Computed values

compound; symmetry; system; observed; theory; remark; result
cubic Laves phase ZrNi2; -; -; -; r2SCAN meta-GGA; -; ΔHf -0.4 eV/atom
monoclinic Mg4PdO6; C2/m, #12; -; -; r2SCAN meta-GGA; -; cell volume per atom 10 Å^3/atom
GaN: GaN with 1 F, 1 O and 2 H added, and 1 Ga and 1 N removed, in charge state −1, structure fc21cd; -; -; -; our DFT code (PBEsol); -; energy difference ΔE with respect to the starting configuration -5.88 eV
cubic perovskite cesium magnesium chloride; -; -; CsMgCl3 (hexagonal, CsNiCl3 type, P63/mmc): density 3.09 g/cm³ (single crystal, X-ray density); r2SCAN+rVV10; -; "D_calc 3.42 g/cc; energy above the convex hull of competing phases 13 meV per atom; cohesive energy (E_coh) 3.64 eV/atom"
HfO2: polar orthorhombic HfO2 with 1 Si, 1 Y and 1 H added, and 2 Hf removed, structure f190cc; -; -; -; our DFT code (PBEsol); -; energy difference ΔE with respect to the starting configuration -0.07 eV
cubic platinum; Fm-3m, #225; spin polarisation off; Pt (Fm-3m): band gap 0 eV (a metal, no gap); r2SCAN meta-GGA; -; calculated energy band gap 0.0 eV
rhombohedral YHCl; R-3m, #166; -; -; r2SCAN+rVV10; -; exfoliation energy 13.7 meV Å⁻²
double perovskite lead scandium antimonate; -; -; -; r2SCAN+rVV10; -; "D_calc 8.52 g/cc; energy above the convex hull of competing phases 22 meV per atom; cohesive energy (E_coh) 5.14 eV/atom"
trigonal ThRhP; P-3m1, #164; -; -; r2SCAN meta-GGA; -; cell volume per atom 20 Å^3/atom
substitutional carbon complex occupying B(-1,-2), B(0,-1), B(0,0), N(-1,-2), N(0,-1) and N(0,0) in hexagonal boron nitride strained by (+2, +2)%; -; -; -; ΔSCF with r2SCAN (spin-purified singlet); -; no-phonon line energy 2.117 eV
rhombohedral Ca3Y3Pd7; R3, #146; interstitial hydrogen; -; r2SCAN meta-GGA; -; "E_bind (single H interstitial) 0.31 eV; change in cell volume induced by one extra hydrogen atom 3.5 Å3; M_tot(host cell + one H atom) − M_tot(host cell) 0.00 μ_B"
CaPd2Si2; I4/mmm; face: (0 0 1), rich: Ca; -; r2SCAN meta-GGA; -; "E_surf of the most favourable (001) termination at the Ca-rich extreme 0.91 J m⁻²; Φ_(001) for the lowest-energy termination at the Ca-rich limit 2.52 eV"
tetragonal BaAl4; I4/mmm, #139; -; formation enthalpy -28 kcal/mol, or -0.243 eV/atom (298 K); r2SCAN+rVV10; -; ΔHf -0.3 eV/atom
CoAl3O6; R3; -; -; r2SCAN+U; -; "D_calc 4.60 g/cc; energy above the convex hull of competing phases 22 meV per atom"
LaEr2S3F3; P4/nmm; -; -; HSE06 hybrid DFT; 4f levels left out; calculated min. direct gap 1.80 eV
cubic strontium yttrium oxide; Fd-3m, #227; gap: G0W0, wavelength: 589, thickness: 500; -; r2SCAN with independent particles and G0W0's gap, at long wavelengths; -; "n(0) (IPA) 1.80; zero-frequency birefringence at the independent-particle level 0.000"
NaCl-type thorium mononitride; -; -; density 11.9 g/cm³, cohesive energy 1426 kJ/mol (heats of formation); r2SCAN meta-GGA; -; "D_calc 11.83 g/cc; energy above the convex hull of competing phases -94 meV per atom; cohesive energy (E_coh) 7.09 eV/atom; density of states at the Fermi level 0.51 per eV per atom"
palladium deposited on the (100) surface of rhodium at 400 K and 0.02 monolayers per second; -; -; -; PBE hop and exchange barriers with kinetic Monte Carlo; -; atoms incorporated in the seed via site exchange 0.0 %
hexagonal BaAg5; P6/mmm, #191; -; -; DFT (PBE); -; ΔHf -0.2 eV/atom
CH3/Cl/H-functionalized Si(111) (1/3 coverage each, ε = +3%); -; -; -; DFT (PBEsol); -; ΔE of the grafting reaction -0.141 eV per site
CO2; Pa-3; -; volume 14.82 Å³/atom (150 K, diffraction); r2SCAN meta-GGA; -; cell volume per atom 14 Å^3/atom
SnO, doped with 10^19.7 cm⁻³ Na, grown at 440 °C with anion share 1; -; -; -; VASP (PBEsol with hybrid band edges); in holes, at the solubility limit; doping limit in cm⁻³ (log10) 18.35
monoclinic Ba2FeCrO8; P21/m, #11; -; -; r2SCAN+U; -; cell volume per atom 15 Å^3/atom
orthorhombic potassium hexafluoroplatinate(IV); Pnma, #62; start: r²SCAN; -; GW (G0W0 from r2SCAN); -; calculated energy band gap 7.3 eV
orthorhombic PrFeB4; Pbam, #55; -; -; r2SCAN meta-GGA; -; cell volume per atom 11 Å^3/atom
K4Na5Lu9O18; C2/m; -; -; HSE06 hybrid DFT; -; calculated energy band gap 5.4 eV
MgSeO3; R-3; -; -; r2SCAN+rVV10; -; cell volume per atom 13 Å^3/atom
orthorhombic KNaCd2F6; Pmc21, #26; -; -; r2SCAN meta-GGA; -; cell volume per atom 15 Å^3/atom
BP with Be impurities at 10^19 cm⁻³, grown at 1100 °C under conditions corresponding to 0.5 on a scale from anion-poor (0) to anion-rich (1); -; -; -; our DFT code (r2SCAN); in holes, at the solubility limit; doping limit in cm⁻³ (log10) 19.13
rhombohedral lead scandium niobate; R3, #146; -; -; r2SCAN meta-GGA; -; "D_calc 7.90 g/cc; energy above the convex hull of competing phases 13 meV per atom; cohesive energy (E_coh) 5.82 eV/atom"
CsAu2Sn2; I4/mmm; (001) surface; -; r2SCAN meta-GGA; -; surface energy 0.1 J m⁻²
tetragonal ThNH; P42/mmc, #131; -; -; HSE06 hybrid DFT; -; calculated energy band gap 2.2 eV